First-principles data

[PET-OMat-S+D3(BJ) (machine-learned potential)] Al1 Ga1 In2 P4 in Fmm2, No. 42: cell volume per atom = 22.7 A^3/atom
[LDA] CsCl-type TiRu, 4.5 GPa: cell volume per atom = 13.6 A^3/atom; vs experiment: TiRu (Pm-3m) at ambient pressure: volume 14.47 Å³/atom (diffraction)
[PBEsol+D3(BJ)] As3 Ga1 In2 in Cm, No. 8, ordered, space group Imm2: cell volume per atom = 25.9 A^3/atom
[BLYP] corundum-type In2S3: cell volume per atom = 24.8 A^3/atom; vs experiment: volume 21.83 Å³/atom (diffraction)
[MS2] cubic perovskite BaMoO3 in Pm-3m, No. 221: cell volume per atom = 13.1 A^3/atom
[PBE] Al2 In3 N1 Sb4 in R3m, No. 160: cell volume per atom = 30.2 A^3/atom
[MS2] cubic LaAlO3: cell volume per atom = 10.7 A^3/atom; vs experiment: volume 11.08 Å³/atom (diffraction)
[SevenNet-l3i5 (machine-learned potential)] Ga1 N3 Sc1 Y1 in Imm2, No. 44, 10 GPa: cell volume per atom = 11.6 A^3/atom
[PBEsol] PdCo2Ni in P21/m, +1% biaxial strain in the (100) plane: cell volume per atom = 11.7 A^3/atom
[PET-MAD-S 1.6 (machine-learned potential)] t-HfO2: cell volume per atom = 11.1 A^3/atom; vs experiment: HfO2 (P21/c): volume 11.53 Å³/atom (diffraction)
[PBE] Al3 Ga5 N8 in P3m1, No. 156: cell volume per atom = 11.3 A^3/atom
[PET-MAD-S 1.6 (machine-learned potential)] InVC2 in P3m1, +2% uniaxial strain along [0001]: cell volume per atom = 13.9 A^3/atom
[PET-MAD-S 1.6 (machine-learned potential)] Au1 Cu1 Sn8 in C222, No. 21: cell volume per atom = 24.8 A^3/atom
[SevenNet-l3i5+D3(BJ) (machine-learned potential)] ZnTlAlO4 in R3m: cell volume per atom = 12.0 A^3/atom
[PET-OMat-S (machine-learned potential)] Al2 Ga3 In1 N6 in Cm, No. 8: cell volume per atom = 12.0 A^3/atom
[PBE+D3(BJ)] S2 Se2 Ta1 W1 in P-6m2, No. 187: cell volume per atom = 19.3 A^3/atom
[GFN1-xTB (tight binding)] Al2 As8 Ga3 In3 in P3m1, No. 156: cell volume per atom = 24.1 A^3/atom
[r2SCAN] Hf1 Nb2 O8 Zr1 in C222, No. 21: cell volume per atom = 13.7 A^3/atom
[PBE] Hf3 O8 Sn1 in P-43m, No. 215: cell volume per atom = 11.2 A^3/atom
[MACE-MPA-0 (machine-learned potential)] 2H-AgNiO2 in P63/mmc, No. 194: cell volume per atom = 11.9 A^3/atom; vs experiment: AgNiO2 (R-3m): volume 11.45 Å³/atom (diffraction)
[MACE-MPA-0 (machine-learned potential)] K3 Sr1 in Pm-3m, No. 221: cell volume per atom = 68.4 A^3/atom
[MACE-MPA-0 (machine-learned potential)] Mn2Cu3 in I4/mmm: cell volume per atom = 13.1 A^3/atom
[PBEsol] Al4 Co1 Ir1 in Cmmm, No. 65, uniaxial strain ε = +1.5% along [100]: cell volume per atom = 15.9 A^3/atom
[r2SCAN] S8 Ti3 Zr1 in P-4m2, No. 115: cell volume per atom = 21.3 A^3/atom
[MACE-MPA-0 (machine-learned potential)] Al1 Hf1 in P-6m2, No. 187: cell volume per atom = 19.4 A^3/atom
[MACE-MPA-0 (machine-learned potential)] Ag2 C1 Mg2 O1 in R3m, No. 160: cell volume per atom = 14.3 A^3/atom
[PBEsol] Bi2 Ca1 Mg2 in P-3m1, No. 164, (0001)-plane biaxial strain: +1%: cell volume per atom = 29.9 A^3/atom; vs experiment: unstrained Bi2 Ca1 Mg2 (P-3m1): volume 29.76 Å³/atom (diffraction)
[PBEsol] Fe1 O6 Pb2 Ta1 in Fm-3m, No. 225, ferromagnetic (111) planes stacked antiferromagnetically: cell volume per atom = 12.7 A^3/atom
[PBE+D3(BJ)] Nb1 S4 Se4 W3 in P3m1, No. 156: cell volume per atom = 18.8 A^3/atom
[PBEsol] Cd1 S1 in P63mc, No. 186: cell volume per atom = 24.7 A^3/atom; vs experiment: Cd1 S1 (F-43m): volume 24.81 Å³/atom (diffraction)
[PBEsol] Ge3 Si11 in Imm2, No. 44: cell volume per atom = 20.6 A^3/atom
[PBE] perovskite LaVO3 in Pnma, No. 62, FM: cell volume per atom = 12.2 A^3/atom; vs experiment: LaVO3 (Pnma): volume 12.08 Å³/atom (diffraction)